Calculated properties

At the r2SCAN+rVV10 level, a chemically disordered alloy of Pb₀.₉₃₃Rh₀.₀₆₇Se [Fm-3m, #225] shows a formation energy per atom of -0.60 eV per atom. At the r2SCAN meta-GGA level, the (010) surface of Pr5Ni6In11 [Cmmm] (ending in Ni over PrIn5) shows an E_vac − E_F of 3.89 eV. At the HSE06 hybrid DFT level, antisite selenium on the zinc sublattice (Se(Zn)) in ordered ZnSe₀.₅S₀.₅ [P3m1, #156] (1b site (1/3, 2/3, 0.48)) shows an ε(+2/+1) − E_v of 0.30 eV, an E_c − ε(+2/+1) of 2.36 eV, an ε(+1/0) − E_v of 0.71 eV, an E_c − ε(+1/0) of 1.95 eV, an ε(0/-2) − E_v of 1.78 eV and an E_c − ε(0/-2) of 0.88 eV. According to r2SCAN with HSE06 band edges, aluminum at the germanium position (Al(Ge)) in GeO₃Zn ilmenite (growth conditions giving the lowest defect formation energy) (remark: further charges may be stable) has a formation energy E_f of the defect with charge 0 for a Fermi level at the top of the valence band of 2.11 eV and a formation energy E_f of the defect with charge -1 for a Fermi level at the top of the valence band of 3.13 eV. According to r2SCAN meta-GGA, dilute boron at the germanium position (B(Ge)) in A15 GeMo₃ has a solution energy referenced to the solute chemical potential at saturation of 1.73 eV and a volume change of the host lattice of -6.7 Å³ per solute atom. At the r2SCAN meta-GGA level, L-LiO₈Ta₃ shows a mean atomic volume of 11.4 Å³/atom. In the lab, LiO8Ta3 (C2/c) shows a volume of 11.41 Å³/atom (diffraction). At the r2SCAN meta-GGA level, TaW₇ (100) [P4/mmm, #123] (outermost layer 4 W, subsurface TaW₃) shows an E_vac − E_F of 4.82 eV. According to r2SCAN+U, the (10-11) surface of LaFe3(BO3)4 [R32] (ending in O over O and Fe, from the bulk band edges) has an EA of 4.66 eV. According to HSE06 hybrid DFT, beryllium at the boron position (Be(B)) in AlBBaF₂O₃ [P-62c, #190] has an ε(0/-1) − E_v of 1.43 eV and an E_c − ε(0/-1) of 6.87 eV. At the r2SCAN meta-GGA level, AgPS (011) [Pnma, #62] (outermost layer Ag, subsurface P, from the bulk band edges) shows an EA of 4.81 eV. At the r2SCAN+rVV10 level, SnSbSe4 [P2/m] shows an E_exf of 17.5 meV Å⁻², an E_exfoliation of 74 meV per atom, an exfoliation energy from a more stable stacking of 18.9 meV Å⁻², a density of states D(E_F) of the free-standing layer of 0.34 per eV per atom and a monolayer work function of 5.39 eV. At the r2SCAN meta-GGA level, Cu₆La₄MnS₁₀ (001) [P-1, #2] (outermost layer a half layer of S, subsurface Cu) shows a displacement of surface sulfur atoms away from the middle of the slab of -0.10 Å. At the r2SCAN+rVV10 level, the (001) surface of Ag2Ti2P2S11 [Pnma] (ending in 2 S over 2 Ag, from the bulk band edges) shows an EA of 5.00 eV. At the r2SCAN meta-GGA level, Ba₃Ge₄Zn₄ (114) [Immm, #71] (outermost layer Ge, subsurface Ge and BaZn) shows an E_vac − E_F of 3.20 eV. At the r2SCAN+U level, spinel Cr₂O₄Zn shows a computed minimum vertical gap between the valence and conduction bands of 3.09 eV. According to r2SCAN meta-GGA, a random alloy of Ta0.222Cr0.778Si2 [P6222] has a mean atomic volume of 12.3 Å³/atom.